Simulation summary

cubic SrTiO3 [Pm-3m], on the lattice of BaTiO3 by HSE -> calculated band gap 3.1 eV; vs experiment: unstrained SrTiO3 (perovskite, Pm-3m): band gap 3.3 eV
LuBiGa₂O₆ [P3̄m1] by GGA-PBE -> calculated band gap 1.7 eV
wurtzite SiC, hexagonal wurtzite as starting point by r²SCAN -> calculated band gap 2.7 eV; vs experiment: band gap 3.2 eV (2H)
SnSiO4 [F-43m], at 2 GPa by r²SCAN0 -> calculated band gap 6.3 eV
α-quartz SiO₂ by GGA-PBE -> calculated band gap 5.7 eV; vs experiment: band gap 9.0 eV (quartz, approximate)
Co₂PtNi [Cmmm] by GGA-PBE -> calculated band gap 0.0 eV
spinel Si₃N₄, (110)-plane biaxial strain: +0.8% by HSE06@PBE -> calculated band gap 4.6 eV; vs experiment: unstrained Si3N4 (Fd-3m): band gap 4.85 eV (powder, soft X-ray emission and absorption)
MgZn₂Te₃ [Cm] by GLLB-SC -> calculated band gap 2.1 eV